Computed values

GaIr₂Sb (space group P-6m2) by DFT-PBEsol -> electronic density of states near the Fermi level (within about 0.2 eV) 0.382 states/eV per atom, average v_F 7.593 10⁵ m/s
Eu3Al2As4 (space group C2/c) by PBE+U -> E_form -0.96 eV/atom
CoPd (space group R-3m), +0.75% biaxial strain in the (10-10) plane by DFT-PBEsol -> unit cell dimension a 2.639 Å, unit-cell edge length c 12.77 Å, calculated density 10.62 g/cc, nearest-neighbor distance averaged over all atoms 2.621 Å, distance from cobalt to the closest atom in its first coordination shell 2.621 Å, maximum distance from Co to its first-shell neighbors 2.667 Å
α-Ta₂C (space group P-3m1), biaxially strained by +2.4% in the (0001) plane by DFT (LDA) -> DOS at the Fermi level 0.242 states/eV per atom, average v_F 3.923 10⁵ m/s, energy difference ΔE with respect to the unstrained lattice 27.90 meV/atom, average in-plane normal stress (+ tensile, − compressive) 13.38 GPa
TaNiAl2 (space group I4/mmm) by PET-OMat-S (machine-learned potential) -> lowest ω_opt(Γ) (< 0 if imaginary) 40.57 cm^-1
Zn₃CuO₄ (space group Pm) by MACE-MPA-0 (machine-learned potential) -> shear modulus (VRH average) 29.84 GPa, modulus of elasticity (Hill average) 82.92 GPa
ReMo₃S₈, two-dimensional structure, -1% equibiaxial in-plane strain by DFT-PBE -> nearest-neighbor distance averaged over all atoms 2.394 Å, out-of-plane distance between the outermost atoms 3.161 Å, distance from sulfur to the closest atom in its first coordination shell 2.366 Å, maximum distance from S to its first-shell neighbors 2.445 Å
Be₄HgSSe₄ (space group Imm2) by DFT-PBEsol -> E_form -0.67 eV/atom
NiPtFe₂ (space group P2/m) by PET-OMat-S (machine-learned potential) (remark: without LO-TO splitting) -> top zone-centre optical mode 264 cm^-1
Sn3N2P2 (space group Pm) by MACE-MPA-0 (machine-learned potential) -> lowest ω_opt(Γ) (< 0 if imaginary) -34.27 cm^-1
SnCdO₃ (space group Cm) by DFT (r2SCAN) -> calculated electronic band gap 0.74 eV; vs observed: SnCdO3 (Pnma): band gap = 3.0 eV (powder)
ordered Sr₀.₂Ca₀.₈S (space group R-3m) by DFT-PBEsol -> m_h* (harmonic average over directions) 0.477 mₑ
Cu₆S₄SeTe (space group P3m1) by MACE-MPA-0 (machine-learned potential) (remark: without LO-TO splitting) -> top zone-centre optical mode 304 cm^-1
HfTi₂PbO₆ (space group R32) by SevenNet-l3i5 (machine-learned potential) -> E_form -2.50 eV/atom
ordered Hg₀.₂₅Mg₀.₇₅S (space group Cm) by TASK -> calculated electronic band gap 2.88 eV
MoP (space group P-6m2), -3% equibiaxial strain in (0001), other strain components zero by revPBE -> calculated electronic band gap 0.00 eV; vs observed: unstrained MoP (P-6m2): band gap = 0 eV (a metal, no gap)